Simulation summary

- BaTa2Sb2O11 (Cm): r2SCAN formation enthalpy -2.37 eV/atom
- KF2H (R-3m): PBEsol (remark: doubtful) reciprocal of the direction-averaged inverse hole effective mass 4.942 mₑ
- TaAg4 (C2/m): r2SCAN calculated VBM–CBM gap 0.00 eV
- PbHgSe2 (P3m1): LDA conduction-band effective mass 0.11 mₑ
- Fe2PtNi9 (P4/mmm): PBEsol a 3.532 Å, lattice parameter c 10.55 Å, theoretical density 10.54 g/cm3, average distance from each atom to its closest neighbor 2.457 Å
- Sc2Co4SnGe (P4/nmm): HISS total magnetic moment per atom 0.78 μ_B/atom
- PuSe (Pm-3m): BLYP bulk modulus B0 58 GPa; vs experimental value: PuSe (Fm-3m): bulk modulus 98 GPa (high-pressure experiment)
- AuPbTeF (P4/nmm): r2SCAN softest optical mode frequency at q = 0 (negative if unstable) -50.75 cm-1
- WMo3S2Te6 (Imm2), +1.5% biaxial strain in the (010) plane: rev-vdW-DF2 reciprocal of the direction-averaged inverse hole effective mass 1.298 mₑ, average in-plane stress (tensile positive) 2.442 GPa
- InAlPSb (P2_1/m), -1% biaxial strain in the (001) plane: SG4 electronic density of states near the Fermi level (within about 0.2 eV) 0.332 states/eV per atom
- SnPt2S4Se2 (P3m1): rev-vdW-DF2 mean atomic volume 20.7 A^3/atom
- CSe2 (P-3m1): GAM electronic density of states near the Fermi level (within about 0.4 eV) 0.566 states/eV per atom